DFT results

* WVSi4 (space group Cmmm): GGA-PBE volume 13.3 Å³ per atom
* NiAg (space group P4/mmm): PET-OMat-S (machine-learned potential) volume 14.1 Å³ per atom
* InGa2AlSb4 (space group Pmm2), -0.75% biaxial strain in the (100) plane: HSE06@PBE calculated smallest direct gap 0.855 eV
* Ca2TiTaO6 (space group P4/mmm), at 12 GPa: r²SCAN density of states within about 0.2 eV of the Fermi level 0.185 states/eV per atom
* CdHgSSe (space group P3m1): r2SCAN+D3(BJ) (remark: doubtful: the gap is so narrow that the bands may be inverted) mean electron mass 0.04 electron masses
* BiAlSb2 (space group P-4m2): GGA-PBEsol density 5.624 g/cm³, mean distance to the nearest neighbour 2.769 Å, lattice constant a 4.516 Å, lattice constant c 6.941 Å, mean distance from the Bi site to its 4 nearest neighbours 3.033 Å
* SnSi3Ge4 (space group Amm2), +1.2% uniaxial strain along [010]: GFN1-xTB (tight binding) energy relative to the unstrained cell 0.937 meV/atom, uniaxial stress, positive in tension 1.028 GPa
* NaLaHf<sub>2</sub>O<sub>6</sub> (space group Amm2): HSEsol calculated band gap 5.15 eV
* Al<sub>3</sub>AsSb<sub>2</sub> (space group P-4m2), +2.25% strain along the [001] axis, no transverse cell relaxation: HSE06@PBE calculated smallest direct gap 1.310 eV
* Li6MgCl8 (space group Fm-3m), -2.25% biaxial strain in the (110) plane: DFT-LDA volume 16.1 Å³ per atom
* cadmium oxide (space group P4<sub>2</sub>/mnm): PBE+D4 (remark: without LO-TO splitting) top optical phonon 477 cm⁻¹ [observed: CdO (rocksalt, Fm-3m): highest zone-centre phonon 262 cm⁻¹ (infrared measurements)]
* Cu<sub>2</sub>V<sub>3</sub>NbO<sub>8</sub> (space group R-3m): PBE+U lattice constant a 6.098 Å, lattice constant c 15.11 Å
* Cd<sub>3</sub>ZnSe<sub>4</sub> (space group Pm): r²SCAN volume 27.3 Å³ per atom
* MgIn<sub>3</sub> (space group Pm-3m): GGA-PBE energy of formation -0.04 eV per atom
* In2PAs (space group P-4m2): PET-OMat-S (machine-learned potential) elastic constant C44 37.64 GPa, Poisson's ratio (Hill average) 0.270, Vickers hardness (empirical estimate) 4.317 GPa, longitudinal speed of sound in a polycrystal 4.274 km/s, transverse speed of sound in a polycrystal 2.398 km/s, elastic Debye temperature 261.6 K
* TaVSi<sub>4</sub> (space group C222): PET-OMat-S (machine-learned potential) lowest optical phonon at the zone centre (negative if imaginary) 88.77 cm⁻¹
* lead scandium niobate (space group Amm2): GGA-PBEsol bulk modulus 108 GPa
* rubidium hexafluorostannate (space group P-3), shear strain of +3.6% between the [0001] and [1-100] directions: DFT-LDA mean electron mass 0.61 electron masses
* HfTiNb2Si4 (space group Pm), -1.5% biaxial strain in the (100) plane: GGA-PBEsol density of states within about 0.2 eV of the Fermi level 0.467 states/eV per atom, energy relative to the unstrained cell 8.199 meV/atom, mean in-plane stress, positive in tension -5.587 GPa
* HfZrTi<sub>2</sub>O<sub>8</sub> (space group C222): LDA+U calculated band gap 2.11 eV
* LaLuO3 (space group C2/m), +2% uniaxial strain along [100]: r²SCAN calculated band gap 4.22 eV [observed: unstrained LaLuO3 (perovskite, Pnma): optical gap 5.6 eV]
* GeSi<sub>4</sub>C (space group P3m1): LAK energy of formation 0.39 eV per atom
* Al<sub>3</sub>P<sub>2</sub>As (space group Cc): GFN1-xTB (tight binding) volume 21.4 Å³ per atom
* ZrWSi<sub>4</sub> (space group C2/m): GGA-PBE volume 15.2 Å³ per atom